Calculated properties

HSE06+D3(BJ) gives a nanosheet of Be$_2$H$_3$BO$_5$ in P1 (layer number N = 1) a calculated band gap of 4.7 eV.

DFT (r2SCAN) predicts that the (10$\bar{1}$0) surface plane of YbZnPb in P6$_3$mc (8.1 Å thick film) has a calculated band gap of 0.0 eV.

hybrid DFT (HSE06) predicts that the (001) surface of wolframite-type FeMoO4 in P2/c (7.3 Å film) (remark: doubtful: the cells may be in different spin or electronic states, so their differences needn't come from the stated change) has a calculated band gap of 1.3 eV.

hybrid DFT (HSE06) predicts that Ag$_2$CdSiS$_4$ in I$\bar{4}$2m has a calculated band gap of 2.1 eV. Measurements on Ag2CdSiS4 (Pmn21) find a band gap of 2.56 eV (powder, diffuse reflectance).

HISS gives the (110) surface plane of Sc$_4$CoCu$_3$ in P4/mmm (11.2 Å thick film) a calculated band gap of 0.0 eV.

DFT (r2SCAN) gives ScZrSnC in P6$_3$mc a calculated band gap of 0.0 eV.

hybrid DFT (HSE06) predicts that MnSn$_4$Te$_2$Se$_3$ in Cm has a calculated band gap of 0.4 eV.

HSEsol predicts that the (11-20) surface of MnCuGa in P-6m2 (6.1 Å film) has a calculated band gap of 0.0 eV.

HSEsol+SOC predicts that a slab cut parallel to the (100) plane of SnTe$_5$ (~11 Å thick, outermost Te replaced by Se) has a calculated band gap of 0.0 eV.

r2SCAN+D3(BJ) gives the (11$\bar{2}$0) surface plane of InGa$_2$BAs$_4$ in R3m (9.8 Å thick film) a calculated band gap of 0.8 eV.

DFT (PBEsol) gives a sheet of IrNi3Se8 in P-3m1 (1 layer) a calculated band gap of 0.0 eV.

hybrid DFT (HSE06) gives a slab cut parallel to the (101) plane of Fe$_3$Pt$_2$Pd (film thickness ca. 10 Å, Miller indices {301} in the underlying tetragonal lattice, Co substitution at the outermost Pt positions) a calculated band gap of 0.0 eV.